compound, space group, system, theory, remark, result, observed
GaSeBr7, Pc, "+2% uniaxial strain along [100], other dimensions held", rev-vdW-DF2, -, electron effective mass 1.81 m_e, -
C3H6N6O5, P21/c, at 1.5 GPa, r²SCAN, doubtful, hole mass (harmonic mean over directions) 6.449 m_e, -
TiWAl6, C2/m, +0.5% uniaxial strain along [100], r²SCAN, -, longest distance from Ti to its first shell of neighbours 2.860 Å; mean transverse strain -0.092 %, -
SnGePb6, Pmm2, -, OFR2, -, density of states within about 0.2 eV of the Fermi level 0.273 states/eV per atom, -
IrRh6In, P4/mmm, +3% uniaxial strain along [001], r²SCAN, -, "density of states within about 0.2 eV of the Fermi level 0.875 states/eV per atom; energy relative to the unstrained cell 9.554 meV/atom; uniaxial stress, positive in tension 7.205 GPa", -
Ga7N2P3As2, R3m, -, PET-OMAD-S (machine-learned potential), without LO-TO splitting, highest zone-center phonon 584 cm-1, -
Y2CoNi4Si3, P-4m2, -, PET-OMat-S (machine-learned potential), -, volume 14.8 Å³/atom, -
MgZnCu2N, P4/mmm, -, TM, -, density of states within about 0.4 eV of the Fermi level 0.338 states/eV per atom, -
Ga3PAs2, C2/m, C2/m order with 50% unlike pairs, HISS, doubtful: it includes the strain energy of another functional's geometry, energy relative to the C2/m order with 56% unlike pairs -5.843 meV/atom, -
TiSiO4, Cmmm, on the lattice of GeSiO4, GGA-PBEsol, -, lowest optical phonon at the zone centre (negative if imaginary) 113.3 cm⁻¹, -
Ir3Se2Te4, C2/m, -0.75% uniaxial strain along [100], PET-OMat-S (machine-learned potential), -, volume 23.0 Å³/atom, -
TiCo7, P-6m2, -, r²SCAN, doubtful, calculated band gap 0.00 eV, -
Au2CdGeS4, I-42m, -, GGA-PBEsol, doubtful, lattice constant c 11.22 Å, -
LuCuO2, P63/mmc, -, WC, -, calculated smallest direct gap 2.416 eV, -
C2H8IN, C2/m, -, rVV10, -, volume 11.1 Å³/atom, -
BaBi2S6, P-31m, -, GGA-PBEsol, -, formation energy -0.33 eV/atom, -
Rb2InBiI6, Fm-3m, -, WC, -, volume 47.2 Å³/atom, -
Ca3GeO5, P-43m, -, rSCAN, -, calculated smallest direct gap 3.167 eV, -
MoPt2Se6, C2/m, -, mTASK, -, density of states within about 0.2 eV of the Fermi level 0.280 states/eV per atom; spin polarisation near the Fermi level 65.24 %; largest spin moment on one atom 2.368 μB, -
Cd6MgZnS6Se2, Fmm2, +1.2% biaxial strain in the (010) plane, PET-MAD-S 1.6 (machine-learned potential), -, "energy relative to the unstrained cell 2.032 meV/atom; mean in-plane stress, positive in tension 1.080 GPa", -
vacancy-ordered double perovskite Cs2SnCl6, -, -, r²SCAN, -, volume 31.8 Å³/atom, volume = 30.78 Å³/atom (diffraction)
Au3TeSe3Br, R3m, -, WC, -, calculated smallest direct gap 0.745 eV, -
TeAsI, P3m1, -, vdW-DF, -, formation energy -0.30 eV/atom, -
Ga2Al4N3As3, Cm, -1% uniaxial strain along [010], GGA-PBEsol, -, volume 15.9 Å³/atom, -
Mg3Nb2O8, C2/m, -, TASK, -, electron effective mass 2.87 m_e, -
La2Pd2Ag, Cmmm, -, LDA, -, density of states within about 0.2 eV of the Fermi level 0.699 states/eV per atom, -
MgTi2TaO6, R3, -, r²SCAN, -, volume 10.6 Å³/atom, -
Pb2TaO4, I4/mmm, -, HSE03, -, calculated band gap 0.00 eV, -
CdHg2S2Se, R3m, -1.5% biaxial strain in the (0001) plane, WC, -, volume 26.2 Å³/atom, -
CuZrF6, I4/m, -, rev-vdW-DF2, -, volume 15.7 Å³/atom, -
MoCo4Al5, P4/mmm, -, PET-OMat-S (machine-learned potential), -, volume 12.3 Å³/atom, -
Pt3In, I4/mmm, -, HSE12s, -, calculated band gap 0.00 eV, "Pt3In (Cu3Au type, Pm-3m): band gap = 0 eV (a metal, no gap)"